First-principles data

GFN1-xTB (tight binding) predicts that ZrTi3O8 (P2/m) has a volume of 9.9 Å³/atom. PET-MAD-S 1.6 (machine-learned potential) gives wurtzite InSb (P63mc) (started as Cmc21) a volume of 35.0 Å³/atom. Experimentally, InSb (F-43m) has a volume of 33.85 Å³/atom (diffraction). GGA-PBE gives MgH2 (Pa-3) a volume of 9.3 Å³/atom. When MgH2 (P42/mnm) is measured, the volume is 10.27 Å³/atom (diffraction). r²SCAN predicts that ordered Cs0.5K0.5NbO3 (P4/mmm) has a volume of 13.4 Å³/atom. rigid-ion Morse (force field) predicts that TiSiO4 (P2) (ε_[001] = +1.5%, uniaxial) has a volume of 15.7 Å³/atom. GGA-PBE predicts that bcc In has a volume of 28.1 Å³/atom. In the lab, In (I4/mmm) shows a volume of 26.14 Å³/atom (diffraction). MACE-MPA-0+D3(BJ) (machine-learned potential) predicts that CsScHf2O6 (Amm2) has a volume of 14.3 Å³/atom. MACE-MPA-0+D3(BJ) (machine-learned potential) gives ZrNBr (Pmmn) (+1.6% biaxial strain in the (001) plane) a volume of 21.4 Å³/atom. When unstrained ZrNBr (Pmmn) is measured, the volume is 21.37 Å³/atom (diffraction).